Calculated properties

When OsAl2 (space group I4/mmm) is calculated with r2SCAN0, the volume is 13.6 A^3/atom.

We ran PET-OMAD, Reuss's bound at 300 K, on a structure that the potential relaxed and DFT didn't on ZrSiS (space group P4/nmm) and found that its bulk modulus B0 is 127 GPa. In the lab, it shows a bulk modulus of 141 GPa (tetragonal PbFCl-type, high-pressure synchrotron XRD).

When KI (space group Fm-3m) is calculated with r2SCAN+rVV10, Reuss's bound at 300 K, the bulk modulus B0 is 12 GPa. Experiment gives KI (Fm-3m) a bulk modulus of 12.4 GPa (rock-salt).

When LuNiSi3 (space group Cmmm) is calculated with RPBE, the volume is 16.2 A^3/atom.

When β-Ag2MoO4 is calculated with PBE+U (remark: the highest of several), the LO phonon frequency at Γ is 829 cm-1.

We ran r2SCAN+D4 on L12 Cu3Au and found that its bulk modulus B0 is 168 GPa. As measured, Cu3Au (Pm-3m) has a bulk modulus of 152 GPa.

When YbCd6 (space group I23) is calculated with PBE, the volume is 23.5 A^3/atom. Experimentally, it has a volume of 22.76 Å³/atom (diffraction).

When Sc2Al (space group P63/mmc) is calculated with PET-OMATPES (a learned potential that was trained on r2SCAN), at its own relaxed structure and not DFT's, the volume is 21.3 A^3/atom.

We ran LDA on defect chalcopyrite ZnGa2Se4 and found that its ΔHf is -0.61 eV per atom.

When Ba2B10O17 (space group P-1) is calculated with revPBE+D3, the calculated minimum vertical gap between the valence and conduction bands is 5.98 eV.

We ran r2SCAN0 on Cu2CdSiS4 (space group Pmn21) and found that its volume is 19.2 A^3/atom. In experiments on it, the volume is 19.24 Å³/atom (diffraction).

We ran revPBE on iron pyrite (FeS2) and found that its volume is 13.4 A^3/atom. When it is measured, the volume is 13.24 Å³/atom (diffraction).

We ran PBE on wolframite-type MgWO4 (space group P2/c) and found that its ΔHf is -2.43 eV per atom. When it is measured, the formation enthalpy is -366.3 kcal/mol (298 K).

When α-Li2O is calculated with BEEF-vdW, the elastic stiffness coefficient c33 is 204 GPa, the elastic stiffness coefficient c44 is 59.0 GPa and the elastic stiffness coefficient c66 is 59.0 GPa. As measured, it has a C44 of 59 GPa (300 K, inelastic neutron scattering).

When zinc-blende CuCl (space group F-43m) is calculated with r2SCAN-L (remark: without LO-TO splitting), the highest Γ-point phonon frequency is 145 cm-1. Measurements on it find a highest zone-centre phonon of 173 cm⁻¹ (single crystal, 80 K, Raman).

We ran B3LYP on CuFeS2 (space group I-42d) (on the r2SCAN structure) and found that its calculated E_gap is 1.71 eV. Experimentally, CuFeS2 (I-42d) has a band gap of 0.53 eV (chalcopyrite, 298 K).

When LuAg2 (space group I4/mmm) is calculated with HSE06, the a is 3.673 Å and the unit-cell edge length c is 9.195 Å. As measured, it has a = 3.628, c = 9.113 Å (MoSi2 type).

We ran PBE on cubic KZnF3 and found that its volume is 14.1 A^3/atom. Experiment gives KZnF3 (Pm-3m) a volume of 13.29 Å³/atom (diffraction).

When hcp Tc is calculated with vdW-DF2, the volume is 15.5 A^3/atom. As measured, it has a volume of 14.30 Å³/atom (diffraction).

When Li2GeO3 (space group Cmc21) is calculated with HSE06+D3, the elastic stiffness coefficient c33 is 146 GPa, the elastic stiffness coefficient c44 is 58.8 GPa and the elastic stiffness coefficient c66 is 39.3 GPa.

When Li2B4O7 (space group I41cd) is calculated with B3LYP, the ΔHf is -2.66 eV per atom. Experiment gives Li2B4O7 (I41cd) a formation enthalpy of -804 kcal/mol, or -2.68 eV/atom (298 K).

We ran RPBE on tetragonal CsAuI3 perovskite (space group I4/mmm) and found that its calculated minimum vertical gap between the valence and conduction bands is 1.09 eV. Experimentally, it has a band gap of 1.31 eV.

We ran revPBE on spinel ZnCr2Se4 and found that its ΔHf is -0.57 eV per atom.

When chalcopyrite LiInTe2 is calculated with PBE0, the volume is 33.1 A^3/atom.